First-principles data

MgCa2BaSi2O8 [P-3, #147] / PBEsol / lowest optical phonon at the zone centre (negative if imaginary): 76.85 cm⁻¹
ZrMg6Te8 [Fm-3m, #225] / PET-OMAD-S+D3(BJ) (machine-learned potential) / longitudinal speed of sound in a polycrystal: 3.997 km/s / transverse speed of sound in a polycrystal: 2.292 km/s / elastic Debye temperature: 257.3 K
GaIn2Zr3 [P4/mmm, #123] / PET-OMat-S (machine-learned potential) (remark: without LO-TO splitting) / top optical phonon: 207 cm⁻¹
rutile TiO2 [P42/mnm], +3.6% shear strain between [110] and [001] / Buckingham (force field) / energy relative to the unstrained cell: 5.032 meV/atom / shear stress: 4.421 GPa
AgRbAsCl6 [C2, #5], in the unit cell of KAgAsCl6 / optB88-vdW / theoretical band gap: 0.0 eV
RbNaTl2BrCl3 [Pm] / EV93 / mean electronic relative permittivity: 2.999 / long-wavelength refractive index (mean over directions): 1.732
orthorhombic iron ditelluride, at p = 3 GPa / PBEsol / volume: 20 Å³ per atom [expt.: FeTe2 (Pnnm) at ambient pressure: volume = 21.44 Å³/atom (diffraction)]
BiLiCa [I4/mmm, #139] / PET-OMAD-S (machine-learned potential) / volume: 27 Å³ per atom